Computed values

As measured, Y2Si2O7 (C2/m) has a thermal conductivity of 6.5 W/(m K) (polycrystal, 295 K, TDTR on single grains).
Q: What does Boltzmann equation in r2SCAN give for y-Y₂Si₂O₇?
A: The proportion of κL due to wave-like phonon tunnelling at 300 K (Boltzmann equation, r2SCAN) is 4.64 %, the κL anisotropy (max/min) at 300 K from the r²SCAN phonon BTE is 1.15, the worst-direction phonon thermal conductivity kph at 300 K (Boltzmann transport, r2SCAN) is 6.99 W m-1 K-1, the mode-averaged phonon linewidth normalized by frequency at 300 K with the r2SCAN meta-GGA is 1.5 % and the κl,avg (300 K, phonon BTE, r2SCAN) is 7.44 W m-1 K-1.

Q: What does Boltzmann equation in r2SCAN give for Mg2 O8 Te3 [C2/c, no. 15]?
A: The proportion of κL due to wave-like phonon tunnelling at 300 K (Boltzmann equation, r2SCAN) is 13.00 %, the κL anisotropy (max/min) at 300 K from the r²SCAN phonon BTE is 1.42, the worst-direction phonon thermal conductivity kph at 300 K (Boltzmann transport, r2SCAN) is 2.79 W m-1 K-1, the average frequency-normalised phonon linewidth at 300 K (Boltzmann transport, r2SCAN) is 2.30 % and the κl,avg (300 K, phonon BTE, r2SCAN) is 3.23 W m-1 K-1.

Task: estimate the Boltzmann equation in r2SCAN result for Ga1 In1 O5 Zn2 [P6₃/mmc, no. 194].
Answer: proportion of κL due to wave-like phonon tunnelling at 300 K (Boltzmann equation, r2SCAN) 1.00 %, κL anisotropy (max/min) at 300 K from the r²SCAN phonon BTE 1.81, worst-direction phonon thermal conductivity kph at 300 K (Boltzmann transport, r2SCAN) 15.11 W m-1 K-1, average frequency-normalised phonon linewidth at 300 K (Boltzmann transport, r2SCAN) 1.30 % and κl,avg (300 K, phonon BTE, r2SCAN) 23.25 W m-1 K-1

Task: estimate the Boltzmann equation in r2SCAN+rVV10 result for Ga5 P3 Se3 [Pmm2, no. 25].
Answer: proportion of κL due to wave-like phonon tunnelling at 300 K (Boltzmann equation, r2SCAN) 0.68 %, κL anisotropy (max/min) at 300 K from the r²SCAN phonon BTE 2.11, worst-direction phonon thermal conductivity kph at 300 K (Boltzmann transport, r2SCAN) 8.31 W m-1 K-1, average frequency-normalised phonon linewidth at 300 K (Boltzmann transport, r2SCAN) 0.73 %, κl,avg (300 K, phonon BTE, r2SCAN) 11.96 W m-1 K-1 and mean phonon thermal conductivity κph at 300 K and 20 nm grain size calculated using r2SCAN with van der Waals corrections 3.091 W m-1 K-1

Task: estimate the Boltzmann equation in r2SCAN+rVV10 result for Cd1 Mg1 P4 Si2 [I-4, no. 82].
Answer: proportion of κL due to wave-like phonon tunnelling at 300 K (Boltzmann equation, r2SCAN) 0.74 %, κL anisotropy (max/min) at 300 K from the r²SCAN phonon BTE 1.13, worst-direction phonon thermal conductivity kph at 300 K (Boltzmann transport, r2SCAN) 12.52 W m-1 K-1, average frequency-normalised phonon linewidth at 300 K (Boltzmann transport, r2SCAN) 0.74 %, κl,avg (300 K, phonon BTE, r2SCAN) 13.58 W m-1 K-1 and mean phonon thermal conductivity κph at 300 K and 50 nm grain size calculated using r2SCAN with van der Waals corrections 4.1 W m-1 K-1

Q: What does Boltzmann equation in r2SCAN give for In7 Ni3 [Im-3m, no. 229]?
A: The proportion of κL due to wave-like phonon tunnelling at 300 K (Boltzmann equation, r2SCAN) is 11.95 % and the mode-averaged phonon linewidth normalized by frequency at 300 K with the r2SCAN meta-GGA is 3.8 %.

Q: What does Boltzmann equation in r2SCAN+rVV10 give for Ge3 Si1 Te4 [R3m, no. 160]?
A: The proportion of κL due to wave-like phonon tunnelling at 300 K (Boltzmann equation, r2SCAN) is 5.17 %, the κ_lat anisotropy (most conductive over least conductive direction) at T = 300 K in r2SCAN with a dispersion correction is 1.45, the lowest directional κL at 300 K (r2SCAN+vdW) is 2.76 W m-1 K-1, the average frequency-normalised phonon broadening at 300 K from r2SCAN including dispersion interactions is 1.6 % and the κl,avg (300 K, phonon BTE, r2SCAN) is 3.58 W m-1 K-1.

Task: estimate the Boltzmann equation in r2SCAN result for As1 P1 Si1 Zn1 [I2₁2₁2₁, no. 24].
Answer: proportion of κL due to wave-like phonon tunnelling at 300 K (Boltzmann equation, r2SCAN) 0.41 %, κL anisotropy (max/min) at 300 K from the r²SCAN phonon BTE 1.08, worst-direction phonon thermal conductivity kph at 300 K (Boltzmann transport, r2SCAN) 19.17 W m-1 K-1, average frequency-normalised phonon linewidth at 300 K (Boltzmann transport, r2SCAN) 0.71 % and κl,avg (300 K, phonon BTE, r2SCAN) 20.04 W m-1 K-1